compound, symmetry, case, experiment, functional, remark, top optical phonon [cm-1]
Bi1 K1 O6 Zr2, "P4/mmm, tetragonal", -, -, MACE-MPA-0 (machine-learned potential), without LO-TO splitting, 770
Bi1 O2 Sc1 Te1, "I4mm, tetragonal", using the ScBiO2Se cell parameters, -, PBE, without LO-TO splitting, 504
B4 Co1 Fe1 Pt2, "Pm, monoclinic", -, -, SevenNet-l3i5 (machine-learned potential), doubtful: it relaxed to a cell whose proportions differ from the given one's by over 8%; without LO-TO splitting, 778
O1 Zn1, "P6422, hexagonal", -, "O1 Zn1 (P63mc): highest zone-centre phonon = 551.7 cm⁻¹ (single crystal, 10 K, inelastic neutron scattering)", PBE+D3(BJ), without LO-TO splitting, 551
Pb1 S1 Se1 Sn1, "Pmm2, orthorhombic", -, -, SevenNet-l3i5 (machine-learned potential), without LO-TO splitting, 163
ordered Al0.25In0.75As, "P-43m, cubic", using the AlGa3As4 cell parameters, -, PET-OMat-S (machine-learned potential), without LO-TO splitting, 392
Au1 Pd1 Sn8, "C222, orthorhombic", -, -, SevenNet-0 (machine-learned potential), without LO-TO splitting, 125
cubic SrTiO3, Pm-3m, -, "highest zone-centre phonon = 546 cm⁻¹ (cubic perovskite, earlier experimental reports)", PET-OMAD-S (machine-learned potential), without LO-TO splitting, 519
Hf1 S1 Se1, "P2/m, monoclinic", "(100) plane strained biaxially by +2.25%, remaining dimensions unchanged", -, PBE+D3(BJ), without LO-TO splitting, 301
WMoN2, P3m1, -, -, PET-OMat-S (machine-learned potential), without LO-TO splitting, 621
matlockite-type BaFBr, -, -, -, PBEsol, without LO-TO splitting, 262
As1 Cs4 P1 Zn1, "R3m, rhombohedral", -, -, MACE-MPA-0 (machine-learned potential), without LO-TO splitting, 381
lonsdaleite (C), "P63/mmc, hexagonal", -, "C (diamond, Fd-3m): highest zone-centre phonon = 1331 cm⁻¹ (Raman)", PBE, without LO-TO splitting, 1307
ordered Ge0.125Sn0.875, "P-43m, cubic", -, -, PW91, without LO-TO splitting, 192
NaBiTi2O6, P4mm, -, -, SevenNet-l3i5+D3(BJ) (machine-learned potential), without LO-TO splitting, 774
zinc-blende BP, F-43m, -, "highest zone-centre phonon = 794 cm⁻¹ (zinc blende, 300 K, Raman scattering)", PBEsol+D3, without LO-TO splitting, 835
AuCuSi4Sn4, C2, -, -, MACE-MPA-0 (machine-learned potential), without LO-TO splitting, 335
ordered Cd0.5Zn0.5Te, "P3m1, trigonal", uniaxially strained by -2% along [11-20], -, bond-order (force field), without LO-TO splitting, 228
wurtzite ZnTe, P63mc, -0.5% biaxial strain in the (0001) plane, unstrained ZnTe (F-43m): highest zone-centre phonon = 176.8 cm⁻¹ (inelastic neutron scattering at room temperature), PBE, without LO-TO splitting, 174
ordered Mg0.5Zn0.5O, "P4mm, tetragonal", uniaxially strained by +1.5% along [001], -, PBEsol, without LO-TO splitting, 593
ordered PbSe0.5Te0.5, "P3m1, trigonal", -, -, MACE-MPA-0 (machine-learned potential), without LO-TO splitting, 110
Al1 O8 Sb1 Sr4, "C2/m, monoclinic", -, -, PET-MAD-S 1.6 (machine-learned potential), without LO-TO splitting, 797
Bi1 Na1, "P4/mmm, tetragonal", pressurized to 1 GPa, -, CHGNet 0.3.0 (machine-learned potential), without LO-TO splitting, 122
Ba1 O6 Pb1 Zr2, "Amm2, orthorhombic", -, -, MACE-MPA-0+D3(BJ) (machine-learned potential), without LO-TO splitting, 738